Simulation summary

Mg$_{3}$CdO$_{4}$ (space group Pm$\bar{3}$m, No. 221) by r2SCAN (remark: doubtful) -> hole mass (harmonic mean over directions) 0.618 m_e
NiCuAl$_{2}$ (space group P4/mmm, No. 123), uniaxially strained by +3% along [001] by r2SCAN (remark: doubtful) -> energy relative to the unstrained cell 2.674 meV/atom
pyrophanite (MnTiO$_{3}$) (space group R$\bar{3}$, No. 148) by PBEsol -> calculated smallest direct gap 1.255 eV
Y$_{2}$ScNbO$_{7}$ (space group Cm, No. 8) by HSE06 -> calculated smallest direct gap 5.821 eV
zinc-blende InAs, biaxial ε$_{∥}$ = -2.4%, (001) plane by GFN1-xTB (tight binding) -> lowest optical phonon at the zone centre (negative if imaginary) 232.0 cm⁻¹
antifluorite Mg2Ge (space group Fm-3m), at 3 GPa by PBE -> hole mass (harmonic mean over directions) 0.131 m_e [experiment: Mg2Ge (Fm-3m) at ambient pressure: hole mass 0.31 m_e (quoted in a review)]
Pb2ZrHfO6 (space group P4mm) by RPBE -> hole mass (harmonic mean over directions) 0.646 m_e
PbAl$_{2}$ZrO$_{6}$ (space group P4/mmm, No. 123) by mBJ -> calculated smallest direct gap 3.346 eV
Bi$_{2}$Te$_{3}$, freestanding sheet, under an in-plane biaxial strain of -1% by HSE03 -> calculated smallest direct gap 1.714 eV
MoSi$_{3}$C$_{4}$ (space group P3m1, No. 156) by PET-MAD-S 1.6 (machine-learned potential) -> volume 10.9 Å³ per atom
Mg4Ta2Se9 (space group P-3c1) by r2SCAN (remark: doubtful: it includes the strain energy of another functional's geometry) -> formation energy -1.08 eV per atom
HfSiC$_{2}$ (space group Cm, No. 8), sheared by +4.5% between the [010] and [100] axes by PBEsol -> calculated smallest direct gap 0.746 eV
C15 YIr$_{2}$, biaxial ε$_{∥}$ = -1.5%, (001) plane by PBE -> density of states within about 0.2 eV of the Fermi level 0.598 states/eV per atom
FeAsCl (space group Pmn21) by GW (G₀W₀@PBE) -> calculated smallest direct gap 0.523 eV
Si5C3Ge2 (space group Imm2), +2% uniaxial strain along [001] by PET-MAD-S 1.6 (machine-learned potential) -> energy relative to the unstrained cell 3.342 meV/atom, uniaxial stress, positive in tension 3.994 GPa
LaBiAl$_{2}$O$_{6}$ (space group I$\bar{4}$2m, No. 121) by SCAN -> calculated band gap 2.81 eV